First-principles data

We ran r2SCAN on cubic Cr3Si [Pm-3n, cubic] and found that its net magnetization is 0.0 μB per atom.
We ran r2SCAN on tetragonal Ga2Ca [I41/amd, tetragonal] and found that its V/N is 22 Å³/atom.
When rhombohedral Zn9Zr2La [R-3m, rhombohedral] is calculated with r2SCAN, the V/N is 17 Å³/atom.
We ran r2SCAN on trigonal Nb2CBi2 [P-3m1, trigonal] and found that its net magnetization is 0.0 μB per atom.
When orthorhombic Cu2SiS3 [Imm2, orthorhombic] is calculated with HSE06, the net magnetization is 0.0 μB per atom.
When the (10-12) surface of Mg3Ni2Cu3Sb3 [P3m1] (no spin) is calculated with r2SCAN, the γ_surf is 0.9 J/m2.
We ran r2SCAN on tetragonal GaCdBO4 [I-4, tetragonal] and found that its density ρ is 5.31 g cm⁻³.
When orthorhombic InFeMgS4 [Imma, orthorhombic] is calculated with r2SCAN, the V/N is 20 Å³/atom.
When TlCuHfSe3 [Cmcm] is calculated with r2SCAN, the density ρ is 7.91 g cm⁻³, the energy above the lowest-energy combination of other phases is -12 meV/atom and the cohesive energy is 4.32 eV atom⁻¹.
We ran PBE on YIr3B2 [P6/mmm] and found that its density ρ is 14.03 g cm⁻³, its energy above the lowest-energy combination of other phases is -32 meV/atom, its cohesive energy is 7.13 eV atom⁻¹ and its total density of states (TDOS) at EF is 0.33 per eV per atom.
When MgZn2As2 [P-3m1] is calculated with r2SCAN, the density ρ is 5.33 g cm⁻³, the energy above the lowest-energy combination of other phases is -21 meV/atom and the cohesive energy is 2.51 eV atom⁻¹.
When cubic IrTiK2O6 [Fm-3m, cubic] is calculated with r2SCAN, the V/N is 12 Å³/atom.
When tetragonal Cd2MgTeS2 [I-4m2, tetragonal] is calculated with r2SCAN, the V/N is 27 Å³/atom.
We ran r2SCAN on orthorhombic MnB4 [Pnnm, orthorhombic] and found that its highest magnetic moment on any atom is 0.74 μB, its spontaneous magnetization is 0.00 T, its abs(P(EF)) is 0.0 % and its E(lowest non-FM order) − E(FM) is -15 meV per magnetic atom.
We ran r2SCAN on trigonal AlLaSi2 [P-3m1, trigonal] and found that its V/N is 22 Å³/atom. When it is measured, the volume is 21.80 Å³/atom (diffraction).
When tetragonal AlV4 [I4/mmm, tetragonal] is calculated with r2SCAN, the V/N is 14 Å³/atom.